Simulation summary

Formula; Space group; Case; Functional; Remark; Result; measured
AuZn2Ga2; Ccc2; on the lattice of AuZn2Sn2; GGA-PBE; doubtful: a control may not isolate what it is meant to, or may not be quite as described; N(E) within ~0.2 eV of E_F 0.461 states/eV per atom; -
LiLaSnP2; Pmmm, orthorhombic; using the LiLaPbP2 cell parameters; GGA-PBE; -; N(E) within ~0.2 eV of E_F 0.308 states/eV per atom; -
tin dioxide; P3_221, trigonal; -; PET-MAD-S 1.6 (machine-learned potential); -; volume per atom 16.8 Å^3/atom; SnO2 (P42/mnm): volume = 11.92 Å³/atom (diffraction)
SnSi2Ge3; Cc, monoclinic; -; GFN1-xTB (tight binding); without LO-TO splitting; maximum zone-center phonon frequency (no LO-TO splitting) 350 cm-1; -
CdTiO2Se; P4/mmm; -; LAK; -; calculated bandgap energy 0.00 eV; -
GaAlNP; P3m1, trigonal; -; PET-OMAD-S (machine-learned potential); -; elastic constant C44 44.06 GPa; -
2H-gallium arsenide; -; using the AlAs cell parameters; MACE-MPA-0 (machine-learned potential); -; bulk modulus 70 GPa; unstrained GaAs (cubic, F-43m): bulk modulus = 75 GPa
NaLaZr2O6; Imm2, orthorhombic; uniaxially strained by +2% along [010], zero transverse strain; HSE06@PBE; -; calculated bandgap energy 5.71 eV; -
Heusler FeCo2Ge; Fm-3m; -; SCAN; -; "average Fermi velocity 9.333 10⁵ m/s; highest spin moment of any atom 3.082 μ_B"; -
PbGeC2; P-4m2, tetragonal; -; DFT-LDA; -; lowest optical-branch frequency at the BZ center (negative for an imaginary mode) 134.1 cm-1; -
Pt4Tl2Bi3Br3; -; two-dimensional crystal, using the Pt4Tl2Bi3I3 cell parameters; vdW-DF-cx; doubtful; E_vac − E_CBM 3.93 eV; -
ordered Sn0.25Ge0.625Si0.125; P3m1, trigonal; -; MACE-MPA-0 (machine-learned potential); -; heat of formation 0.05 eV per atom; -